Measurements on LiCuIn2Se4 (alloy, I-42d) find a band gap of 1.5 eV. Within r²SCAN+rVV10, LiCuIn2Se4 in I-42m, No. 121 is found to have a theoretical max. energy gap near E_F of 0.649 eV and a theoretical occupied-unoccupied gap of 0.649 eV.
A La-for-Sc substitution (LaSc) in LuScO3 in P6_3/mmc, No. 194 (1 in 6) was studied in HSE06, where its theoretical max. energy gap near E_F equals 4.760 eV and its theoretical occupied-unoccupied gap equals 4.760 eV.
Within r2SCAN, a S-for-O substitution (SO) (5-fold site) in Sr2ZrO4 in Pbam, No. 55 (1 in 16) is found to have a theoretical max. energy gap near E_F of 3.622 eV and a theoretical occupied-unoccupied gap of 3.622 eV.
As measured, MoSe2 (P63/mmc) has a band gap of 1.1 eV (layer-type). Within HSE06+D3(BJ), 2H-MoSe2 in P6_3/mmc, No. 194 is found to have a theoretical max. energy gap near E_F of 1.124 eV and a theoretical occupied-unoccupied gap of 1.124 eV.
Within LDA, an As-for-Se substitution (AsSe) in Sb2Se2Te in R-3m, No. 166 (1 in 14) is found to have a theoretical max. energy gap near E_F of 0.286 eV and a theoretical occupied-unoccupied gap of 0.000 eV.
Within DD-RSH-CAM, a neutral Ba vacancy defect (VBa) in Ba2CuSi2O7 in C2/c, No. 15 (24-atom cell) is found to have a theoretical max. energy gap near E_F of 3.388 eV, a theoretical occupied-unoccupied gap of 3.085 eV, a total spin moment m_s of the cell of 0.000 Bohr magnetons and a max. atomic spin moment m_s of 0.010 Bohr magnetons.
Experiment gives undoped SnTe (rock salt) a band gap of 0.18 eV (300 K, direct). Within HISS, a Ge-for-Sn substitution (GeSn) in SnTe in Pnma, No. 62 (1 in 16) is found to have a theoretical max. energy gap near E_F of 0.761 eV and a theoretical occupied-unoccupied gap of 0.761 eV.
Within DD-RSH-CAM, Ca4Sn3GeN8 in R-3m, No. 166 is found to have a theoretical max. energy gap near E_F of 2.768 eV and a theoretical occupied-unoccupied gap of 2.768 eV.
As measured, undoped HfSiO4 (amorphous) has a band gap of 6.0 eV. K substituting for Hf in HfSiO4 in I41/amd (1 in 8) was studied in LDA, where its theoretical max. energy gap near E_F equals 4.779 eV and its theoretical occupied-unoccupied gap equals 0.000 eV.
Experiment gives Mg0.25Zn0.75O (alloy, wurtzite, P63mc) a band gap of 3.8 eV (film, 300 K, optical absorption). Within HSE06, a N-for-O substitution (NO) (next to 3 Mg and 3 Zn) in MgZn3O4 in P2_1/m, No. 11 (1 in 16) is found to have a theoretical max. energy gap near E_F of 1.807 eV, a theoretical occupied-unoccupied gap of 0.000 eV, a total spin moment m_s of the cell of 1 Bohr magnetons and a max. atomic spin moment m_s of 0.584 Bohr magnetons.
A Cs-for-Ba substitution (CsBa) (site 2 of 2) in Ba4CoTaO8 in Cmmm, No. 65 (1 in 12) was studied in PBE0 (remark: doubtful: the step to a band edge, which was taken from another method's bands, may not hold here), where its theoretical max. energy gap near E_F equals 0.872 eV.
Neutral Cu at an interstitial site (Cu(i)) in CdZn5SeTe5 in P3m1, No. 156 (36-atom cell) was studied in PBEsol, where its theoretical max. energy gap near E_F equals 0.760 eV and its theoretical occupied-unoccupied gap equals 0.000 eV.